Simulation summary

Calculations on La2SbSe5 [Pbam] with DFT-HSE06 yield a computed bandgap energy of 0.0 eV.

With DFT-r2SCAN, we obtain for TlCuZrSeS$_2$ [Cmcm] a computed bandgap energy of 0.7 eV.

Calculations on CuC$_4$NH$_3$I [P$\bar{1}$] with DFT-HSE06 yield a computed bandgap energy of 1.9 eV. When it is measured, the optical gap is 2.28 eV (powder, diffuse reflectance).

With DFT-HSE06, we obtain for olivine-type CaYbInS$_4$ a computed bandgap energy of 2.2 eV.

With r2SCAN+rVV10, we obtain for BaAg$_2$SiTeSe$_3$ [Cm] a computed bandgap energy of 0.7 eV.

Calculations on Hg2BrF [Cm] with DFT-HSE06 yield a computed bandgap energy of 2.6 eV.

With r2SCAN+rVV10, we obtain for BaSbF [P2$_1$/m] a computed bandgap energy of 0.0 eV.

Calculations on TlUO3 [Pm-3m] with r2SCAN+U yield a computed bandgap energy of 2.3 eV.

With DFT-HSE06, we obtain for Ca$_2$CoIrN$_2$ [Pmmm] a computed bandgap energy of 0.0 eV.

With DFT-HSE06, we obtain for Rb$_2$CdPd$_3$F$_{12}$ [C2/m] a computed bandgap energy of 0.0 eV.

With DFT-HSE06, we obtain for C$_3$H$_4$LiN$_7$O [P$\bar{1}$] a computed bandgap energy of 5.0 eV.

Calculations on KRhF$_4$ [P2$_1$/c] with DFT-HSE06 yield a computed bandgap energy of 3.1 eV.

With DFT-HSE06, we obtain for MgRh$_2$Ge$_2$ [P2$_1$/m] a computed bandgap energy of 0.0 eV.

Calculations on BaCaOsO6 [P312] with DFT-r2SCAN yield a computed bandgap energy of 1.6 eV.

With DFT-HSE06, we obtain for CsCl-type potassium fluoride a computed bandgap energy of 8.9 eV. In the lab, KF (Fm-3m) shows a band gap of 10.9 eV.

Calculations on NaSrPuCl$_6$ [P$\bar{3}$1c] with r2SCAN+rVV10 yield a computed bandgap energy of 1.1 eV.

With DFT-HSE06, we obtain for La$_2$Cd$_2$SbPO$_2$ [P4mm] a computed bandgap energy of 1.4 eV.

Calculations on EuSc₂Te₄ [P2/m, No. 10] with r2SCAN+rVV10 yield a computed bandgap energy of 0.0 eV.

Calculations on CuNi2Co3S8 [R3m] with DFT-HSE06 yield a computed bandgap energy of 0.0 eV.

Calculations on Na$_3$BiMg$_2$O$_6$ [C2/m] with DFT-HSE06 yield a computed bandgap energy of 3.6 eV.

Calculations on plutonium tetraiodide [P$\bar{1}$] with DFT-HSE06 yield a computed bandgap energy of 0.3 eV.

Calculations on Ag$_2$MnV$_2$Te$_6$ [C2/m] with DFT-HSE06 yield a computed bandgap energy of 0.0 eV.

Calculations on BaZr$_4$S$_8$ [R$\bar{3}$m] with DFT-HSE06 yield a computed bandgap energy of 0.0 eV.

With DFT-HSE06, we obtain for ordered Cd$_{0.25}$Zn$_{0.75}$O [Pmn2$_1$] a computed bandgap energy of 2.0 eV. When Cd0.25Zn0.75O (alloy, P63mc) is measured, the band gap is 2.46 eV (film, near-band-edge luminescence).